| Formula | Space group | Method | Result | expt. |
|---|---|---|---|---|
| InSn(BF4)F2 | C2 | r2SCAN+rVV10 | mean Bader charge on indium atoms 0.91 e; mean Bader charge on tin atoms 1.60 e; mean Bader charge on boron atoms 2.52 e; mean Bader charge on fluorine atoms -0.84 e | - |
| Y3Ni2Ge4 | C2/m | r2SCAN | intensity reflection coefficient at 450 nm 38 %; intensity reflection coefficient at 550 nm 38 %; intensity reflection coefficient at 633 nm 47 %; intensity reflection coefficient at 650 nm 48 % | - |
| NiTaO4 | P2/c | r2SCAN+U | formation energy relative to the convex hull 100 meV per atom; volumetric mass density 8.10 g cm⁻³; E_form (SOC) -2.203 eV atom⁻¹ | - |
| CsYMnS3 | Cmcm | r2SCAN+rVV10 | calculated energy band gap 2.07 eV | - |
| Y5Ni2Sb | I4/mcm | r2SCAN | 5p orbital population per Sb atom (occupied states) 3.9; occupied Sb 5p band centre relative to E_F -3.17 eV | - |
| Ga2Te2Se | Cc | HSE06 | calculated direct band gap 1.94 eV; calculated E_gap with SO coupling 1.70 eV; calculated smallest direct gap including spin–orbit coupling (SOC) 1.70 eV | Ga2Te2Se (defect zincblende with ordered vacancy planes, F-43m): band gap = 1.22 eV (optical transmission and reflectance); Ga2Te2Se (defect zincblende, vacancies without long-range order, F-43m): band gap = 1.27 eV (optical transmission and reflectance) |
| Na2LiNpO4 | P2/m | r2SCAN | atomic volume 12.5 Å³ per atom | - |
| AgSnSeS | P4mm | r2SCAN+rVV10 | ε″ (interband, 3 eV) 9.1; ε″ (interband, 5 eV) 8.2 | - |
| SrCa3Cu2O6 | Cm | r2SCAN+U | mean Bader charge on strontium atoms 1.54 e; mean Bader charge on calcium atoms 1.56 e; mean Bader charge on copper atoms 0.97 e; mean Bader charge on oxygen atoms -1.36 e | - |
| WMn3Pd12 | P4/mmm | r2SCAN | W 5d contribution to N(E_F) in states per eV per W atom 0.98; Mn 3d contribution to N(E_F) in states per eV per Mn atom 0.17; Pd 4d contribution to N(E_F) in states per eV per Pd atom 0.46 | - |
| Ce4RuPt3 | Pmm2 | r2SCAN | E_f -1.00 eV atom⁻¹ | - |
| Cs2HgTl2Te2 | C2/m | r2SCAN+rVV10 | atomic volume 42.1 Å³ per atom | - |